Computed values

PBEsol gives BN [F-43m] an electron effective mass of 0.38 m_e.
Experimentally, NiFe (alloy, Fm-3m) has an ordered moment of 2.6 μB (for Fe, neutron diffuse scattering). PBEsol gives NiFe [Imma] a density of states within about 0.4 eV of the Fermi level of 0.966 states/eV per atom, a spin polarisation near the Fermi level of -40.61 %, a largest spin moment on one atom of 2.613 μB and an energy relative to the R-3m order of -26.45 meV/atom.
revTPSS predicts that ZrWN2 [P-6m2] (+3% uniaxial strain along [0001]) has a density of states within about 0.2 eV of the Fermi level of 0.142 states/eV per atom, an energy relative to the unstrained cell of 12.28 meV/atom and a uniaxial stress, positive in tension of 12.15 GPa.
PBEsol predicts that YBiSbO4Br [I4/mmm] (+1.5% biaxial (001) strain at constant perpendicular cell length) (remark: without LO-TO splitting) has a highest zone-center phonon of 541 cm-1.
PBE predicts that LaFe2Si2 [I4/mmm] (in the unit cell of LaRu2Si2) has a density of states within about 0.2 eV of the Fermi level of 0.649 states/eV per atom, a Drude plasma energy (mean over directions) of 2.971 eV, a Drude plasma energy (in the basal plane) of 2.455 eV, a Drude plasma energy (along c) of 3.797 eV, a resistivity times mean free path, ρλ (mean over directions) of 18.61 10⁻¹⁶ Ω m² and a resistivity times mean free path, ρλ (in the basal plane) of 26.99 10⁻¹⁶ Ω m².
PBE predicts that Mg5Zn2O7 [C2/m] ((100)-plane biaxial strain: -1.5%) has a calculated band gap of 2.81 eV.
PBE gives Ni2CuSn [Fm-3m] a formation energy of -0.12 eV/atom.
PBEsol gives InGaAl2O6 [R3] (uniaxial strain ε = -2.4% along [0001]) (remark: doubtful) a hole mass (harmonic mean over directions) of 1.657 m_e.
MACE-MPA-0 (machine-learned potential) gives InGaTe3 [Cc] a formation energy of -0.34 eV/atom.
r²SCAN predicts that HgCdSeTe [R3m] (remark: doubtful: it includes the strain energy of another functional's geometry) has a formation energy of -0.42 eV/atom.
PBE gives Pd2Pt2GeSi [P-6m2] a density of states within about 0.2 eV of the Fermi level of 0.600 states/eV per atom.
WC predicts that ordered Ge2.5Si0.5N4 [Pm] has a calculated smallest direct gap of 2.241 eV.